[GGA-PBEsol] GaAl4P2Sb3 [R3m, #160]: Debye temperature derived from elastic moduli = 331.0 K
[PET-MAD-S 1.6 (machine-learned potential)] CaZrGa2Pb2 [Amm2]: mean atomic volume = 24.7 Å^3/atom
[PBE0@PBE] orthorhombic ZnCl2(1 0 0) surface, 6.4 Å thick: valence band maximum below the vacuum level = 8.89 eV
[WC] Mg [Fm-3m], (311) surface, 5.4 Å film: work function Φ = 3.77 eV [expt.: Mg (P63/mmc): work function = 3.64 eV (clean surface in vacuum)]
[r²SCAN] Ge3Si3C2 [P3m1, #156], neutral germanium vacancy (VGe) (next to 1 C), 32 atoms per supercell: average DOS within approximately ±0.4 eV of the Fermi level = 0.136 states/eV per atom
[GGA-PBE] WSiGe [Cmmm], (010) surface, 4.0 Å film (remark: doubtful: it includes the strain energy of another functional's geometry): surface energy σ = 1.78 J/m2
[HSE06] ZrSSe [P3m1], sheet, 1 layer: computed bandgap = 1.32 eV [expt.: ZrSSe (P-3m1): band gap = 1.46 eV (single crystal, n-type, approximate)]
[PW91] TiTaSi4 (titanium tantalum silicide) [Amm2, #38], (0 1 0) slab, 3.5 Å thick: average DOS within approximately ±0.2 eV of the Fermi level = 0.974 states/eV per atom
[rVV10] Zr4CN3 [Pm-3m] (remark: doubtful: it includes the strain energy of another functional's geometry): enthalpy of formation = -1.61 eV/atom
[PET-OMat-S (machine-learned potential)] Y2Sc2Si3 (yttrium scandium silicide) [P-6m2, #187], (11-20) slab, 11.8 Å thick: surface energy σ = 0.93 J/m2
[PBE+D3(BJ)] Lu2SeS [P4/mmm]: computed bandgap = 0.00 eV
[r²SCAN] LiCuClBr [P3m1], (11-20) surface, 3.9 Å film: electron affinity χ = 2.35 eV
[PET-OMAD-S (machine-learned potential)] IrAgCuAl9 [P4mm], neutral Ir-on-Al antisite (next to 4 Ag and 8 Al), 24-atom cell, from the pure elements: defect formation energy = -1.84 eV
[GGA-PBEsol] alpha-CsCl(1 1 0) surface [Pm-3m, #221], 5.8 Å thick: electron affinity χ = 1.03 eV
[r²SCAN] B4N3P [R-3m, #166], two-dimensional (2D) nanosheet, N = 3 layers (remark: doubtful): electron affinity χ = 2.83 eV
[GGA-PBE] B2 NiAl(1 1 0) surface, 8.2 Å thick: work function Φ = 4.73 eV [expt.: work function = 4.81 eV (CsCl structure (B2), (110) face, photoemission low-energy cutoff)]